First-principles data

Within LDA, CoPtCu (#107) is found to have a net spin moment of 0.66 μB per atom. VC (#187) was studied in r²SCAN, where its net spin moment equals 0.41 μB per atom. A (010)-oriented surface of CoIn2 (#70) (4.7 Å thick film) was studied in HSE06, where its net spin moment equals 0.62 μB per atom. A (10-10)-oriented surface of AgMnSe2 (#164) (6.5 Å thick film) was studied in r2SCAN+rVV10, where its net spin moment equals 1.00 μB per atom. Fe2O3 (R-3c) was studied in PBEsol (remark: doubtful: the run may have ended in a false, metastable or unconverged electronic or spin state), where its net spin moment equals 0.40 μB per atom. In experiments on it, the saturation moment per atom is 0.002 μB (α (hematite), in a saturating field, along perpendicular to [111], weak ferromagnetic moment of canted antiferromagnet). inverse trirutile WV2O6 was studied in PBEsol, where its net spin moment equals 0.39 μB per atom. Within HSEsol, the (11-20) surface of GdTlSe2 (R-3m) (8.3 Å film) is found to have a net spin moment of 1.75 μB per atom. A (100)-oriented surface of Mn2B (#140) (10.0 Å thick film) was studied in PBEsol (remark: doubtful), where its net spin moment equals 0.36 μB per atom. Within r²SCAN, LaFe2Si (#166) is found to have a net spin moment of 0.88 μB per atom. Within r²SCAN, CoAg3Cu2 (#156) is found to have a net spin moment of 0.33 μB per atom. Co2Pd3Ni (#156) was studied in PBEsol, where its net spin moment equals 0.82 μB per atom. Within BEEF-vdW, Tl2MnSnCl6 (#148) (remark: not the ground state) is found to have a net spin moment of 0.50 μB per atom. A (100)-oriented surface of CeAgAs2 (#129) (6.1 Å thick film) was studied in r²SCAN, where its net spin moment equals 0.11 μB per atom. D019 Co3Pt was studied in PBEsol, where its net spin moment equals 1.40 μB per atom. Within PBEsol, a (100)-oriented surface of FeIr2Rh (#139) (5.7 Å thick film) is found to have a net spin moment of 0.78 μB per atom. Within PBEsol, a (110)-oriented surface of Mn2IrSi (#216) (6.1 Å thick film) (remark: doubtful) is found to have a net spin moment of 1.00 μB per atom. Within optPBE-vdW, Cs2KMoCl6 (#225) is found to have a net spin moment of 0.30 μB per atom. Within r²SCAN, HfVZrCrN4 (#25) is found to have a net spin moment of 0.59 μB per atom. Within PBEsol, a (001)-oriented surface of ErCrO4 (#88) (5.6 Å thick film) is found to have a net spin moment of 0.53 μB per atom. A (10-10)-oriented surface of ScCo2 (#194) (4.1 Å thick film) was studied in PBEsol, where its net spin moment equals 0.71 μB per atom. Mn2SnS6 (C2/m) was studied in v2-sregTM, where its net spin moment equals 0.67 μB per atom. CaIrO3 (#63) was studied in BLYP (remark: doubtful), where its net spin moment equals 0.10 μB per atom. In experiments on it, the saturation moment per atom is 0.008 μB (polycrystal, 5 K, SQUID magnetometry). Within HSE06, CrMnIrSi (#216) (remark: doubtful) is found to have a net spin moment of 0.50 μB per atom. Within LDA, Ti3Co2Cu (#123) is found to have a net spin moment of 0.00 μB per atom.